formula; space group; measured; functional; remark; result
orthorhombic ZnGeN2; -; -; HSE06; -; "lattice thermal conductivity along a at 300 K by the Boltzmann equation in HSE06 62.87 W/(m K); lattice thermal conductivity along b at 300 K by the Boltzmann equation in HSE06 63.45 W/(m K); lattice thermal conductivity along c at 300 K by the Boltzmann equation in HSE06 68.14 W/(m K); free path beyond which half of the heat is carried at 300 K by the Boltzmann equation in HSE06 462.7 nm; mean lattice thermal conductivity with one isotope of each element at 300 K by the Boltzmann equation in HSE06 69.81 W/(m K); share of the heat-carrying phonons' scattering that is by four-phonon collisions at 300 K by the Boltzmann equation in HSE06 3.4 %"
MgCdZn2S4; I-42m; -; HSE06; -; "lattice thermal conductivity along a at 300 K by the Boltzmann equation in HSE06 11.97 W/(m K); lattice thermal conductivity along b at 300 K by the Boltzmann equation in HSE06 11.97 W/(m K); lattice thermal conductivity along c at 300 K by the Boltzmann equation in HSE06 11.51 W/(m K); free path beyond which half of the heat is carried at 300 K by the Boltzmann equation in HSE06 231.5 nm; mean lattice thermal conductivity with one isotope of each element at 300 K by the Boltzmann equation in HSE06 12.23 W/(m K); share of the heat-carrying phonons' scattering that is by four-phonon collisions at 300 K by the Boltzmann equation in HSE06 11.6 %"
ordered Cd0.25Zn0.75O; P3m1; -; HSE06; -; "lattice thermal conductivity along a at 300 K by the Boltzmann equation in HSE06 19.50 W/(m K); lattice thermal conductivity along b at 300 K by the Boltzmann equation in HSE06 19.50 W/(m K); lattice thermal conductivity along c at 300 K by the Boltzmann equation in HSE06 10.92 W/(m K); free path beyond which half of the heat is carried at 300 K by the Boltzmann equation in HSE06 59.3 nm; mean lattice thermal conductivity with one isotope of each element at 300 K by the Boltzmann equation in HSE06 17.66 W/(m K); share of the heat-carrying phonons' scattering that is by four-phonon collisions at 300 K by the Boltzmann equation in HSE06 11.2 %"
chalcopyrite ZnSiAs2; -; thermal conductivity 0.14 W/(cm K) (300 K), thermal conductivity 14 W/(m K) (300 K); HSE06; -; "lattice thermal conductivity along a at 300 K by the Boltzmann equation in HSE06 21.24 W/(m K); lattice thermal conductivity along b at 300 K by the Boltzmann equation in HSE06 21.24 W/(m K); lattice thermal conductivity along c at 300 K by the Boltzmann equation in HSE06 20.70 W/(m K); free path beyond which half of the heat is carried at 300 K by the Boltzmann equation in HSE06 271.6 nm; mean lattice thermal conductivity with one isotope of each element at 300 K by the Boltzmann equation in HSE06 21.85 W/(m K); share of the heat-carrying phonons' scattering that is by four-phonon collisions at 300 K by the Boltzmann equation in HSE06 9.1 %"
ScMo2O6; P2_1; -; HSE06; without scattering by spins; "lattice thermal conductivity along a at 300 K by the Boltzmann equation in HSE06 10.48 W/(m K); lattice thermal conductivity along b at 300 K by the Boltzmann equation in HSE06 9.45 W/(m K); lattice thermal conductivity along c at 300 K by the Boltzmann equation in HSE06 8.85 W/(m K); mean lattice thermal conductivity with one isotope of each element at 300 K by the Boltzmann equation in HSE06 9.71 W/(m K); lattice thermal conductivity in its best direction at 300 K by the Boltzmann equation in HSE06 10.69 W/(m K)"
Mg2GaCr3S8; R-3m; -; HSE06; without scattering by spins; "lattice thermal conductivity along a at 300 K by the Boltzmann equation in HSE06 11.41 W/(m K); lattice thermal conductivity along b at 300 K by the Boltzmann equation in HSE06 11.41 W/(m K); lattice thermal conductivity along c at 300 K by the Boltzmann equation in HSE06 10.67 W/(m K); mean lattice thermal conductivity with one isotope of each element at 300 K by the Boltzmann equation in HSE06 11.29 W/(m K); lattice thermal conductivity in its best direction at 300 K by the Boltzmann equation in HSE06 11.41 W/(m K)"
Ca4ZrO6; R-3c; -; HSE06; -; "lattice thermal conductivity along a at 300 K by the Boltzmann equation in HSE06 1.56 W/(m K); lattice thermal conductivity along b at 300 K by the Boltzmann equation in HSE06 1.56 W/(m K); lattice thermal conductivity along c at 300 K by the Boltzmann equation in HSE06 2.94 W/(m K); free path beyond which half of the heat is carried at 300 K by the Boltzmann equation in HSE06 3.1 nm; mean lattice thermal conductivity with one isotope of each element at 300 K by the Boltzmann equation in HSE06 2.02 W/(m K); share of the heat-carrying phonons' scattering that is by four-phonon collisions at 300 K by the Boltzmann equation in HSE06 16.7 %"
Sm2(CN2)3; C2/m; -; HSE06; -; "lattice thermal conductivity along a at 300 K by the Boltzmann equation in HSE06 5.28 W/(m K); lattice thermal conductivity along b at 300 K by the Boltzmann equation in HSE06 6.48 W/(m K); lattice thermal conductivity along c at 300 K by the Boltzmann equation in HSE06 10.66 W/(m K); free path beyond which half of the heat is carried at 300 K by the Boltzmann equation in HSE06 37.5 nm; mean lattice thermal conductivity with one isotope of each element at 300 K by the Boltzmann equation in HSE06 7.66 W/(m K); share of the heat-carrying phonons' scattering that is by four-phonon collisions at 300 K by the Boltzmann equation in HSE06 11.2 %"
Y3O4Br; Cmcm; -; HSE06; -; "lattice thermal conductivity along a at 300 K by the Boltzmann equation in HSE06 7.17 W/(m K); lattice thermal conductivity along b at 300 K by the Boltzmann equation in HSE06 3.88 W/(m K); lattice thermal conductivity along c at 300 K by the Boltzmann equation in HSE06 6.16 W/(m K); free path beyond which half of the heat is carried at 300 K by the Boltzmann equation in HSE06 11.8 nm; mean lattice thermal conductivity with one isotope of each element at 300 K by the Boltzmann equation in HSE06 5.76 W/(m K); share of the heat-carrying phonons' scattering that is by four-phonon collisions at 300 K by the Boltzmann equation in HSE06 10.2 %"
In2AlP3; I-4m2; -; HSE06; -; "lattice thermal conductivity along a at 300 K by the Boltzmann equation in HSE06 40.34 W/(m K); lattice thermal conductivity along b at 300 K by the Boltzmann equation in HSE06 40.34 W/(m K); lattice thermal conductivity along c at 300 K by the Boltzmann equation in HSE06 28.46 W/(m K); free path beyond which half of the heat is carried at 300 K by the Boltzmann equation in HSE06 593.1 nm; mean lattice thermal conductivity with one isotope of each element at 300 K by the Boltzmann equation in HSE06 36.48 W/(m K); share of the heat-carrying phonons' scattering that is by four-phonon collisions at 300 K by the Boltzmann equation in HSE06 10.7 %"
Ca5V3O13; P6_3/m; -; HSE06; without scattering by spins; "lattice thermal conductivity along a at 300 K by the Boltzmann equation in HSE06 1.85 W/(m K); lattice thermal conductivity along b at 300 K by the Boltzmann equation in HSE06 1.85 W/(m K); lattice thermal conductivity along c at 300 K by the Boltzmann equation in HSE06 2.18 W/(m K); mean lattice thermal conductivity with one isotope of each element at 300 K by the Boltzmann equation in HSE06 1.98 W/(m K); lattice thermal conductivity in its best direction at 300 K by the Boltzmann equation in HSE06 2.18 W/(m K)"
BiCuPdSe3; P212121; -; HSE06; -; "lattice thermal conductivity along a at 300 K by the Boltzmann equation in HSE06 1.11 W/(m K); lattice thermal conductivity along b at 300 K by the Boltzmann equation in HSE06 2.18 W/(m K); lattice thermal conductivity along c at 300 K by the Boltzmann equation in HSE06 1.24 W/(m K); free path beyond which half of the heat is carried at 300 K by the Boltzmann equation in HSE06 62.0 nm; mean lattice thermal conductivity with one isotope of each element at 300 K by the Boltzmann equation in HSE06 1.52 W/(m K); share of the heat-carrying phonons' scattering that is by four-phonon collisions at 300 K by the Boltzmann equation in HSE06 9.6 %"
NaLaSe2; R-3m; -; HSE06; -; "lattice thermal conductivity along a at 300 K by the Boltzmann equation in HSE06 3.51 W/(m K); lattice thermal conductivity along b at 300 K by the Boltzmann equation in HSE06 3.51 W/(m K); lattice thermal conductivity along c at 300 K by the Boltzmann equation in HSE06 1.15 W/(m K); free path beyond which half of the heat is carried at 300 K by the Boltzmann equation in HSE06 16.4 nm; mean lattice thermal conductivity with one isotope of each element at 300 K by the Boltzmann equation in HSE06 2.75 W/(m K); share of the heat-carrying phonons' scattering that is by four-phonon collisions at 300 K by the Boltzmann equation in HSE06 14.9 %"
MgCr2S4; Fd-3m; -; HSE06; without scattering by spins; "lattice thermal conductivity along a at 300 K by the Boltzmann equation in HSE06 22.53 W/(m K); lattice thermal conductivity along b at 300 K by the Boltzmann equation in HSE06 22.53 W/(m K); lattice thermal conductivity along c at 300 K by the Boltzmann equation in HSE06 22.53 W/(m K); mean lattice thermal conductivity with one isotope of each element at 300 K by the Boltzmann equation in HSE06 23.12 W/(m K); lattice thermal conductivity in its best direction at 300 K by the Boltzmann equation in HSE06 22.53 W/(m K)"
LiCaBi; Pnma; -; HSE06; -; "lattice thermal conductivity along a at 300 K by the Boltzmann equation in HSE06 3.40 W/(m K); lattice thermal conductivity along b at 300 K by the Boltzmann equation in HSE06 3.28 W/(m K); lattice thermal conductivity along c at 300 K by the Boltzmann equation in HSE06 2.41 W/(m K); free path beyond which half of the heat is carried at 300 K by the Boltzmann equation in HSE06 44.2 nm; mean lattice thermal conductivity with one isotope of each element at 300 K by the Boltzmann equation in HSE06 3.06 W/(m K); share of the heat-carrying phonons' scattering that is by four-phonon collisions at 300 K by the Boltzmann equation in HSE06 11.0 %"
NaGd2Te3; Immm; -; HSE06; "without scattering by electrons or spins, k-mesh untested; metallic, and in good metals electrons carry most of the heat; the lattice part leaves out scattering by electrons, so may be too high"; "lattice thermal conductivity along a at 300 K by the Boltzmann equation in HSE06 3.90 W/(m K); lattice thermal conductivity along b at 300 K by the Boltzmann equation in HSE06 6.07 W/(m K); lattice thermal conductivity along c at 300 K by the Boltzmann equation in HSE06 3.42 W/(m K); mean lattice thermal conductivity with one isotope of each element at 300 K by the Boltzmann equation in HSE06 4.51 W/(m K); lattice thermal conductivity in its best direction at 300 K by the Boltzmann equation in HSE06 6.07 W/(m K)"